RhPtB2 (I-4m2, No. 119) | PBEsol (remark: without LO-TO splitting) | highest-frequency Γ mode without LO–TO splitting 791 cm^-1
1T-HfS2, (0001) biaxial strain, ε = +1% | rev-vdW-DF2 (remark: without LO-TO splitting) | highest-frequency Γ mode without LO–TO splitting 320 cm^-1; vs experiment: unstrained HfS2 (1T, P-3m1): highest zone-centre phonon 337.4 cm⁻¹ (single crystal, 300 K, Raman scattering)
ScLuLa6O2 (Fm-3m, No. 225) | MACE-MPA-0 (machine-learned potential) (remark: without LO-TO splitting) | highest-frequency Γ mode without LO–TO splitting 270 cm^-1
Pd2Ni4ZnCd5 (I4/mmm) | PET-OMAD-S (machine-learned potential) (remark: without LO-TO splitting) | highest-frequency Γ mode without LO–TO splitting 232 cm^-1
NaGeCl3 (R3c, No. 161), (0001) biaxial strain, ε = +0.75% | PBEsol (remark: without LO-TO splitting) | highest-frequency Γ mode without LO–TO splitting 290 cm^-1
Ti2N2O (I4/mmm, No. 139) | WC (remark: without LO-TO splitting) | highest-frequency Γ mode without LO–TO splitting 779 cm^-1
A15 SnMo3 (Pm-3n, No. 223), -3% (001) biaxial strain, out-of-plane dimension fixed | HSE06 (remark: without LO-TO splitting) | highest-frequency Γ mode without LO–TO splitting 290 cm^-1
Sn2Ge4SiC (Fmm2, No. 42), ε_[001] = +0.8%, uniaxial | r²SCAN (remark: without LO-TO splitting) | highest-frequency Γ mode without LO–TO splitting 549 cm^-1